Simulation summary

compound & space group & system & method & result & measured \\
\hline
C$_{4}$H$_{2}$N$_{10}$O$_{7}$ & Pc & external pressure of 3 GPa & rVV10 & volume 9.6 Å³ per atom & C4H2N10O7 (Pc) at ambient pressure: volume = 10.80 Å³/atom (173 K, diffraction) \\
Sr$_{6}$ZnAl & Cmmm & - & optB86b-vdW & density of states within about 0.2 eV of the Fermi level 0.863 states/eV per atom & - \\
NaBa$_{2}$O$_{6}$Br & Fm-3m & - & PBEsol+D3(BJ) & calculated band gap 0.75 eV & - \\
delafossite AgAlO2 & R-3m & - & r2SCAN & calculated band gap 1.87 eV & band gap = 3.2 eV (3-layer polytype, powder, diffuse reflectance) \\
MgZrNi$_{4}$ & F-43m & - & r2SCAN & energy of formation -0.38 eV per atom & - \\
Sc$_{5}$GaAs$_{6}$ & P4/mmm & - & PET-OMAD-S (machine-learned potential) & lowest optical phonon at the zone centre (negative if imaginary) 35.60 cm⁻¹ & - \\
Sc$_{2}$ZrNiCu$_{2}$Al$_{3}$ & Amm2 & +1.5% (100) biaxial strain & r²SCAN+rVV10 & density of states within about 0.2 eV of the Fermi level 0.465 states/eV per atom; mean in-plane stress, positive in tension 1.174 GPa & - \\
Sr$_{3}$Zn$_{2}$Sn$_{2}$ & Immm & -3% (001) biaxial strain & r2SCAN & density of states within about 0.2 eV of the Fermi level 0.544 states/eV per atom; energy relative to the unstrained cell 14.82 meV/atom; mean in-plane stress, positive in tension -2.402 GPa & - \\